Simulation summary

At the r²SCAN+D3(BJ) level, SrV₂O₆ in C2/m, #12 shows a volume of 12.8 Å³/atom. Experiment gives SrV2O6 (Pnma) a volume of 12.49 Å³/atom (diffraction).